Within r2SCAN, Li3Al2(PO4)3 (C2) is found to have a formation enthalpy of -2.70 eV/atom.
KCaOs4P4 (P4/mmm) was studied in r2SCAN+rVV10, where its formation enthalpy equals -0.59 eV/atom.
CsRbO (Pmn21) was studied in r2SCAN, where its formation enthalpy equals -1.04 eV/atom.
Within r2SCAN, Sc2Be2C2O (R-3m) is found to have a formation enthalpy of -1.37 eV/atom.
CsInO2 (I-42d) was studied in r2SCAN+rVV10, where its formation enthalpy equals -1.73 eV/atom.
MnNi3H (Pm-3m) was studied in r2SCAN, where its formation enthalpy equals -0.16 eV/atom.
Within r2SCAN, orthorhombic distrontium silicide is found to have a formation enthalpy of -0.46 eV/atom. As measured, it has a formation enthalpy of -119.1 kJ/mol (powder, 298 K, Knudsen effusion mass spectrometry and weight loss).
Na3ScO3 (R-3c) was studied in r2SCAN, where its formation enthalpy equals -2.28 eV/atom.
Ce2Co5P3 (P4mm) was studied in r2SCAN, where its formation enthalpy equals -0.77 eV/atom.
Within HSE06, LaZnNS (Cmc21) is found to have a formation enthalpy of -1.28 eV/atom.
barium chromate(V) (R-3m) was studied in PBE, where its formation enthalpy equals -2.52 eV/atom.
Within r2SCAN, La2Ti4O11 (C2/m) is found to have a formation enthalpy of -3.50 eV/atom.